DFT results

Ag2Be3Te4 [P-4m2, no. 115] was studied in HSE06, where its calculated band gap equals 1.8 eV. Within r2SCANh, Mg2ZnBe2Se5 [P1, no. 1] is found to have a calculated band gap of 3.8 eV. Within G0W0 with spin-orbit coupling, Ag2In2GeS6 [Cc, no. 9] is found to have a calculated band gap of 2.2 eV. Experiment gives it a band gap of 2.3 eV (monoclinic). Within r2SCAN, SrAg2(CN)4 [I4/mmm, no. 139] is found to have a calculated band gap of 1.4 eV. Na2SnO2 [P2_12_12_1, no. 19] was studied in r2SCAN, where its calculated band gap equals 2.7 eV. BiAs3Te6 [R-3m, no. 166] was studied in HSE06, where its calculated band gap equals 0.6 eV. sulvanite Cu3VS4 was studied in DD-r2SCANH with spin-orbit coupling, where its calculated band gap equals 2.1 eV. When it is measured, the optical gap is 1.3 eV (at an unstated temperature, by infrared absorption). Cs2KMnO4 [P2_1/m, no. 11] was studied in r2SCAN, where its calculated band gap equals 2.1 eV. PbAl2O4 [Ama2, no. 40] was studied in HSE06, where its calculated band gap equals 5.3 eV. Within r2SCAN+rVV10, K5CuO2S [P4/mmm] is found to have a calculated band gap of 1.5 eV. Ag2Th2O5 [C2/m, no. 12] was studied in HSE06, where its calculated band gap equals 3.7 eV. Within r2SCAN, TiAuIn [P6_3/mmc, no. 194] (nonmagnetic calculation) is found to have a calculated band gap of 0.0 eV. Within HSE06, In2O3 [Pnma] is found to have a calculated band gap of 1.7 eV. Measurements on In2O3 (bixbyite, Ia-3) find a band gap of 2.7 eV (indirect, from optical absorption, approximate). RbHgNiF6 [F-43m, no. 216] was studied in r2SCAN+U, where its calculated band gap equals 0.0 eV. Within HSE06, LiAgO2 [C2/m, no. 12] is found to have a calculated band gap of 2.0 eV. Within PBE, fluorite-type PtGa2 [Fm-3m, no. 225] is found to have a calculated band gap of 0.0 eV. In experiments on it, the band gap is 0 eV (CaF2 type, a metal, no gap). CsHgAs [P6_3/mmc, no. 194] was studied in HSE06, where its calculated band gap equals 0.0 eV. LiPbBr3 [R3c] was studied in HSE06, where its calculated band gap equals 4.3 eV. WOCl3 [P-42_1m, no. 113] was studied in an optimally tuned hybrid with spin-orbit coupling, where its calculated band gap equals 2.0 eV. Within DD-r2SCANH with spin-orbit coupling, NaLaLu2O5 [Cm, no. 8] is found to have a calculated band gap of 6.6 eV. Within r2SCANh, HgSO4 [C2/c] is found to have a calculated band gap of 3.3 eV. In experiments on HgSO4 (Pmn21), the band gap is 4.13 eV (298 K, UV-Vis-NIR transmittance). KMn4NCl6 [Pma2, no. 28] was studied in HSE06, where its calculated band gap equals 3.9 eV. Ba2CaWO6 [R-3] was studied in HSE06, where its calculated band gap equals 4.4 eV. When Ba2CaWO6 (I4/m) is measured, the optical gap is 3.6 eV (at room temperature, from the onset of optical absorption). Within r2SCAN, Sr4FeOSe4 [R-3m, no. 166] is found to have a calculated band gap of 0.1 eV.